Calculated properties

ordered In0.5Ga0.25Al0.25N (P3m1) by PBE (remark: doubtful: it includes the strain energy of another functional's geometry) → formation energy per atom -0.33 eV per atom
ordered Al0.25Ga0.75As0.5Sb0.5 (P1), P1 chemical order, 42% hetero-pairs by PBE → formation energy per atom -0.24 eV per atom
EuSrSe2 (P4/mmm) by r2SCAN (remark: doubtful: it includes the strain energy of another functional's geometry) → formation energy per atom -2.36 eV per atom
ordered MoSe0.25Te1.75 (Pm) by r2SCAN (remark: doubtful: it includes the strain energy of another functional's geometry) → formation energy per atom -0.36 eV per atom
H2CdTiO4 (Pm) by LDA → formation energy per atom -2.09 eV per atom
dititanium nitride (P-3m1) by SevenNet-0 (machine-learned potential) → formation energy per atom -1.37 eV per atom [experiment: Ti2N (P42/mnm): formation enthalpy = -397.4 kJ/mol, or -1.373 eV/atom (handbook value quoted as experimental)]
La2ScTiO6 (P4/mmm) by PBEsol (remark: doubtful: it includes the strain energy of another functional's geometry) → formation energy per atom -3.48 eV per atom
ordered Ba0.5Ca0.5ZrO3 (P4/mmm) by PBEsol (remark: doubtful: it includes the strain energy of another functional's geometry) → formation energy per atom -3.43 eV per atom
ordered Cd0.6Zn0.4O (R-3m) by r2SCAN (remark: doubtful: it includes the strain energy of another functional's geometry) → formation energy per atom -1.32 eV per atom
Hf2SSe3 (P3m1) by optB88-vdW (remark: doubtful: it includes the strain energy of another functional's geometry) → formation energy per atom -1.52 eV per atom
ordered Zr1.5Ti1.5InC (P4mm) by LDA → formation energy per atom -0.59 eV per atom
Ga7P2As5 (R3m) by PET-OMat-S (machine-learned potential) → formation energy per atom -0.35 eV per atom
SnWS2Se2 (P-6m2) by LDA → formation energy per atom -0.39 eV per atom
ordered Au2Sb0.5As0.5 (P4mm) by PBE+D3(BJ) (remark: doubtful: it includes the strain energy of another functional's geometry) → formation energy per atom 0.13 eV per atom
ordered Hf0.5Ti0.5NbSi2 (Pmmm) by PBE → formation energy per atom -0.40 eV per atom
TlGaAlSb3 (P3m1) by PET-MAD-S 1.6 (machine-learned potential) → formation energy per atom -0.12 eV per atom